Task: estimate the r2SCAN+D3(BJ) result for monoclinic HfTaPt2S8 (P2/m).
Answer: density of states within about 0.4 eV of the Fermi level 0.373 states/eV per atom

Task: estimate the vdW-DF3-opt2 result for Sr2CoNbO6 (Fm-3m).
Answer: volume 11.7 Å³ per atom

Q: What does TASK give for Li4Bi2Al2Se3S5 (P1)?
A: The hole mass (harmonic mean over directions) is 1.015 m_e.

Task: estimate the SevenNet-0 (machine-learned potential) result for tetragonal Pt12Ni2Ru (I4/m).
Answer: shear modulus (Hill average) 47.04 GPa, Young's modulus (Hill average) 131.7 GPa, elastic constant C11 274.3 GPa, elastic constant C12 176.8 GPa, elastic constant C13 208.2 GPa and elastic constant C33 238.0 GPa

Task: estimate the GGA-PBEsol result for orthorhombic Ga4AlP2As3 (Imm2) (-1.2% isotropic strain within the (010) plane).
Answer: mean electron mass 0.13 electron masses

Task: estimate the GGA-PBEsol result for hexagonal BaNiO3 (P63mc) ((0001) in-plane biaxial strain of +2.25%, no out-of-plane cell relaxation).
Answer: mean distance to the nearest neighbour 2.067 Å, shortest distance from Ni to its first shell of neighbours 1.873 Å and longest distance from Ni to its first shell of neighbours 1.877 Å

Task: estimate the LDA result for rhombohedral LiSc4Ru2 (R-3m).
Answer: volume 17.8 Å³ per atom

Q: What does PBEsol+DMFT give for tetragonal FeSc2Si2 (P4/mbm)?
A: The computed band gap is 0.00 eV.

Task: estimate the HSE06 result for Li2ThBi2 (P-3m1).
Answer: computed band gap 0.68 eV

Task: estimate the PET-MAD-S 1.6 (machine-learned potential) result for orthorhombic Nb2O5 (Pbam).
Answer: volume 17.9 Å³ per atom
In experiments on Nb2O5 (C2/c), the volume is 11.91 Å³/atom (diffraction).

Q: What does AM05 give for tetragonal YTaGe (P4/nmm)?
A: The energy of formation is -0.64 eV per atom.

Task: estimate the r²SCAN result for monoclinic InAlBSb3 (Cm) (Cm atomic arrangement with 57% mixed pairs) (remark: doubtful: it includes the strain energy of another functional's geometry).
Answer: energy relative to the Cm order with 71% unlike pairs 7.505 meV/atom

Q: What does PET-OMat-S (machine-learned potential) give for tetragonal VZrS4 (I-4) (remark: without LO-TO splitting)?
A: The top optical phonon is 400 cm⁻¹.

Task: estimate the SevenNet-l3i5 (machine-learned potential) result for orthorhombic Ba2ZnBi2 (Ibam).
Answer: energy of formation -0.76 eV per atom

Q: What does r²SCAN give for tetragonal Ba2HfTaO6 (P4/mmm) (remark: without LO-TO splitting)?
A: The top optical phonon is 731 cm⁻¹.

Q: What does r²SCAN give for U3Si (I4/mcm) (+0.8% biaxial strain in the (100) plane)?
A: The volume is 19.1 Å³ per atom.
When unstrained U3Si (I4/mcm) is measured, the volume is 19.77 Å³/atom (diffraction).

Q: What does EAM (force field) give for tetragonal FePt9Cu2 (P4/mmm)?
A: The lowest optical phonon at the zone centre (negative if imaginary) is 61.30 cm⁻¹.

Task: estimate the r²SCAN result for tetragonal NbVN (P4/nmm).
Answer: volume 11.6 Å³ per atom

Task: estimate the PET-MAD-S 1.6+D3(BJ) (machine-learned potential) result for orthorhombic Cu2BiSbS2Cl4 (Amm2).
Answer: energy of formation -0.74 eV per atom

Task: estimate the r2SCAN+SOC result for orthorhombic YNi2B2 (Fddd) (ε_[001] = -1%, uniaxial).
Answer: density of states within about 0.2 eV of the Fermi level 0.481 states/eV per atom

Q: What does HSE06+D3(BJ) give for triclinic C22H24O4 (P-1) (remark: doubtful: the cell isn't fully relaxed)?
A: The volume is 9.3 Å³ per atom.

Q: What does PBE0@PBE give for a two-dimensional (2D) nanosheet of ordered SnS0.5Se0.5?
A: The computed band gap is 1.84 eV.

Task: estimate the r²SCAN result for orthorhombic AgCuHgGeSe4 (Ama2).
Answer: computed band gap 0.00 eV

Task: estimate the GGA-PBEsol result for orthorhombic Ni5Cu3 (Cmmm).
Answer: lowest optical phonon at the zone centre (negative if imaginary) 138.6 cm⁻¹

Task: estimate the MACE-MPA-0 (machine-learned potential) result for KAg3CdC6N6 (P312) (remark: doubtful: it relaxed to a cell whose proportions differ from the given one's by over 8%).
Answer: elastic constant C44 9.80 GPa, Poisson's ratio (Hill average) 0.380, longitudinal speed of sound in a polycrystal 3.520 km/s, transverse speed of sound in a polycrystal 1.548 km/s and elastic Debye temperature 186.7 K

Task: estimate the SCAN result for tetragonal Cu2IrAl3 (P4/mmm) (remark: doubtful: it includes the strain energy of another functional's geometry).
Answer: energy of formation -0.60 eV per atom

Task: estimate the WC result for trigonal Li2TeF6 (P-31m) (P-31m atomic arrangement with 33% mixed pairs).
Answer: computed band gap 2.04 eV

Task: estimate the GW (G0W0@PBE) result for La2AlInO6 (R-3) (on the lattice of La2ScAlO6).
Answer: onset of strong absorption (10 per μm) 6.869 eV, reflectance at 589 nm 11.05 %, refractive index at 589 nm 1.996, extinction coefficient at 589 nm 0.000, refractive index at 193 nm 2.514 and extinction coefficient at 193 nm 0.000

Task: estimate the HSE06 result for monoclinic Ni3Ag2Cu2 (C2/m) (at the lattice parameters of Pd3Ag2Cu2).
Answer: density of states within about 0.2 eV of the Fermi level 0.267 states/eV per atom, spin polarisation near the Fermi level -10.62 % and largest spin moment on one atom 1.041 μB

Q: What does SOGGA give for monoclinic Ti3V2N4 (C2/m)?
A: The energy of formation is -1.66 eV per atom.

Q: What does GGA-PBEsol give for rhombohedral Pb2HgZnS4 (R3m)?
A: The mean electron mass is 0.58 electron masses.

Task: estimate the PET-OMAD-S (machine-learned potential) result for orthorhombic Al4ZrGeS10 (Amm2).
Answer: volume 20.5 Å³ per atom